First-principles data

[QSGW with the vertex] Tl2CdSnSe4 in I-42m, on the r2SCAN+rVV10 structure: calculated energy gap = 1.69 eV [experiment: band gap 1.39 eV (optical)]
[vdW-DF3-opt2] Rb₃Ta₂AsS₁₁ in Cc, No. 9: calculated energy gap = 1.75 eV [experiment: optical gap 2.21 eV (powder, electronic absorption spectroscopy)]
[r2SCAN, corrected for spin-orbit coupling] AuI in P4₂/ncm, No. 138: calculated energy gap = 1.76 eV
[r2SCAN0] filled skutterudite CeFe₄P₁₂, geometry: r2SCAN: calculated energy gap = 1.87 eV [experiment: band gap 0.1 eV (filled skutterudite, NMR)]